Simulation summary

compound & space group & system & expt. & theory & result \\
\hline
Ca3Au3PbAs2 & P-62m & - & - & r2SCAN & volume 22.5 Å³ per atom \\
tetragonal PbThTe & P4/nmm & - & - & phonons alone in r2SCAN, at 300 K & mean free path of electrons at 300 K in r2SCAN 19.1 nm \\
tetragonal LaAuBi$_2$ & P4/nmm & - & - & r2SCAN+rVV10 & volume 27.6 Å³ per atom \\
tetragonal SrMgPd & P4/nmm & - & - & r2SCAN, harmonic & lowest optical phonon at Γ (negative if imaginary) by r2SCAN 82 cm⁻¹; highest phonon at Γ without the LO shift by r2SCAN 269 cm⁻¹; lowest phonon among the waves that double the cell (negative if imaginary) by r2SCAN 41 cm⁻¹; most imaginary phonon (negative, or 0 if there is none) by r2SCAN 0 cm⁻¹; top of the phonon spectrum by r2SCAN 277 cm⁻¹; mean phonon frequency by r2SCAN 132 cm⁻¹ \\
SiCH2Br2 & C2221 & - & - & r2SCAN+rVV10 & volume 19.1 Å³ per atom \\
tetragonal Rb$_3$Ca$_2$Cl$_7$ & I4/mmm & - & - & r2SCAN+rVV10 & lowest optical vibration at Γ 25 cm⁻¹; highest vibration at Γ, with the longitudinal shift 345 cm⁻¹; mean frequency of the polar vibrations 33 cm⁻¹ \\
tetragonal Ta$_3$Ga$_2$ & P4/mbm & - & - & r2SCAN+rVV10 & computed band gap 0.00 eV \\
cubic PaH$_2$ & Fm$\bar{3}$m & spin-unpolarized & - & r2SCAN & density 10.58 g/cm³; cohesive energy 3.87 eV/atom; states at Fermi level 2.478 per eV per atom \\
Na3Cu3P2 & R-3m & temperature: 300, doping: 20 & - & r2SCAN's bands with HSE06's correction to the gap (without spin-orbit coupling) & computed band gap of the bands used, negative for an overlap 1.00 eV \\
gamma′-trinickel aluminide & - & - & ordered moment = 0.075 μB (cubic Cu3Au type (L1_2), for Ni, magnetisation), saturation moment per atom = 0.0563 μB (magnetization measurement) & r2SCAN & largest atomic moment 0.36 μB; magnetisation 0.24 T; size of the spin polarisation at Fermi level 60 %; lead of parallel spins over the best other order 27 meV per magnetic atom \\
Tl2AgScF6 & Fm-3m & - & - & HSE06 & computed least direct gap 4.32 eV \\
monoclinic SbIO$_2$F$_4$ & C2 & - & - & r2SCAN+D4 & field gradient Vzz at I -192.05 10²¹ V/m²; asymmetry η of the gradient at I 0.23; frequency of ¹²⁷I's highest NQR line 948.5 MHz \\
ThTiBr8 & Cm & - & - & r2SCAN+rVV10 & density 4.56 g/cm³; cohesive energy 3.88 eV/atom \\
monoclinic Hf$_2$S$_3$ & C2/m & - & - & r2SCAN & density 7.61 g/cm³; energy above competing phases 5 meV/atom; cohesive energy 6.08 eV/atom; states at Fermi level 0.40 per eV per atom \\
orthorhombic LiSi$_6$As$_3$ & Cmc2$_1$ & - & - & r2SCAN & volume 20.9 Å³ per atom \\
hexagonal Tm$_3$CuGeS$_7$ & P6$_3$ & spin-unpolarized & - & r2SCAN & shear modulus 34.9 GPa; Young's modulus 89.5 GPa \\